We ran optB88-vdW on Cu2O (space group Pn-3m) and found that its cell volume per atom is 13.3 Å^3/atom. When it is measured, the volume is 12.97 Å³/atom (diffraction).
When trigonal SiGe (space group #156) is calculated with GGA-PBE, the a-axis lattice constant is 3.952 Å, the unit cell dimension c is 19.59 Å, the calculated density is 3.787 g cm⁻³, the avg. NN distance r$_{NN}$ is 2.417 Å and the shortest interatomic distance involving Si is 2.383 Å.
When orthorhombic Cs$_{2}$Au$_{2}$Zr$_{2}$PN$_{3}$ (space group #42) is calculated with GGA-PBE, the calculated bandgap is 1.00 eV.
We ran HSE on trigonal Zn$_{2}$SeTe (space group #156) (-1% biaxial strain parallel to (11-20)) and found that its calculated bandgap is 1.26 eV. In experiments on unstrained ZnSe0.5Te0.5 (alloy, F-43m), the band gap is 2.12 eV.
When ZrPtSi (space group Pnma) is calculated with SevenNet-l3i5 (machine-learned potential), the E$_{form}$ is -1.17 eV per atom.
We ran vdW-DF-cx on Pb2ZrHfO6 (space group Pmm2) (on the lattice of Pb2ZrTiO6) and found that its calculated bandgap is 2.59 eV.
We ran BLYP on monoclinic indium gallium aluminum nitride In$_{2}$GaAlN$_{4}$ (space group #8) (under uniaxial strain of +2.25% in the [100] direction) and found that its directionally averaged hole effective mass (harmonic mean) is 0.299 m0.
When rocksalt titanium(III) nitride (-3% biaxial strain parallel to (001)) is calculated with MEAM (force field) (remark: without LO-TO splitting), the highest optical phonon frequency at Γ is 555 cm-1.
When HgCd5Se2Te4 (space group P3m1) is calculated with Stillinger-Weber (force field), the Hill-averaged shear modulus G$_{H}$ is 21.15 GPa, the aggregate Young's modulus Y (VRH) is 54.95 GPa, the elastic stiffness c11 is 75.52 GPa, the elastic stiffness c12 is 32.84 GPa, the elastic stiffness c13 is 28.81 GPa and the elastic stiffness c33 is 78.74 GPa.
When CaBe2Ge2-type SrPt$_{2}$As$_{2}$ is calculated with GGA-PBEsol (remark: doubtful), the N(E) within ~0.2 eV of E$_{F}$ is 0.619 states/eV per atom.
When orthorhombic PdAuBi$_{8}$ intermetallic (space group #21) (-3% biaxial strain parallel to (100)) is calculated with PET-OMat-S (machine-learned potential), the cell volume per atom is 28.7 Å^3/atom.
When cubic caesium lead fluoride is calculated with WC (remark: without LO-TO splitting), the highest optical phonon frequency at Γ is 196 cm-1.
When hcp cobalt metal (+2.4% biaxial strain parallel to (0001)) is calculated with r²SCAN, the N(E) within ~0.2 eV of E$_{F}$ is 0.801 states/eV per atom, the spin polarization around the Fermi energy is -68.78 %, the highest spin magnetic moment among all atomic sites is 1.810 μB, the E(ε) − E(0) is 16.24 meV per atom and the average in-plane stress (σ$_{xx}$ + σ$_{yy}$)/2 (tensile > 0) is 9.531 GPa. When unstrained Co (P63/mmc) is measured, the ordered moment is 1.71 μB (powder, for Co).
When tetragonal NaAsTe$_{2}$ (space group #127) is calculated with GGA-PBEsol, the N(E) within ~0.2 eV of E$_{F}$ is 0.739 states/eV per atom.
We ran PBE+U on rutile cobaltous fluoride and found that its calculated bandgap is 3.53 eV.
When cubic Mg$_{4}$SnSiO$_{8}$ (space group #216) (-2.4% biaxial strain parallel to (001)) is calculated with DFT-LDA, the calculated bandgap is 3.21 eV.